Crystal	Symmetry	Functional	V/N [Å³ per atom]	experimental value
Ti2Ag	I4/mmm	BLYP	18.1	-
lacunar spinel GaNb4S8	-	r²SCAN	19.4	volume 19.14 Å³/atom (293 K, diffraction)
rhodium silicide	P21/c	rev-vdW-DF2	13.3	volume 13.04 Å³/atom (diffraction)
gallium trifluoride	R-3c	PET-MAD (a learned potential that was trained on r2SCAN), at its own relaxed structure and not DFT's	11.4	volume 11.77 Å³/atom (293 K, diffraction)